Calculated properties

B2CaO6Sn (space group R-3, rhombohedral); DFT (r2SCAN); formation energy: -2.6 eV per atom
BeSe, arsenic on the selenium site in a sheet, dopant: As, 5.56%; vdW-DF-cx (remark: doubtful); work function: 5.6 eV
Sc2AgGa (space group P4/mmm), neutral Ag-on-Ga antisite, 32-atom cell; DFT-PBEsol; density of states within about 0.4 eV of the Fermi level: 0.813 states/eV per atom
Ga2GeTe (space group I-42d); vdW-DF-C09; volume: 27 Å³ per atom
CuKS (space group Pnma, orthorhombic), (001)-oriented surface, 12.4-Å-thick slab; DFT-PBEsol; ionization potential: 3.8 eV
Rh4Sr3Zn2 (space group C2/m, monoclinic); DFT-PBEsol; formation energy: -0.3 eV per atom
AgF6GaRb (space group C2, monoclinic), (100)-oriented surface, 11.5-Å-thick slab; OFR2 (remark: doubtful: the gap is so narrow that the bands may be crossed or inverted); computed smallest direct gap: 0.059 eV
CrS6V2 (space group C2/m, monoclinic), freestanding sheet, thickness 1 layer; HSE06+D3(BJ); work function: 6.4 eV
Ba2AgO4 (space group I4/mmm); DFT-PBEsol; lowest optical phonon at the zone centre (negative if imaginary): 87.49 cm⁻¹
Pb3O4 (space group P42/mbc), Mo substituting for Pb (3-fold site), 1 in 12; DFT (LDA); computed widest gap near the Fermi level: 1.088 eV; computed gap between filled and empty levels: 1.088 eV [measured: undoped Pb3O4 (P42/mbc): band gap = 2.1 eV (powder, optical)]
GaGe2MgSr (space group I-4m2, tetragonal); PET-MAD-S 1.6 (machine-learned potential); volume: 22 Å³ per atom
V2Se (space group P4/nmm), sheet, 1 layer; TM (remark: doubtful: it includes the strain energy of another functional's geometry); formation energy: -0.5 eV per atom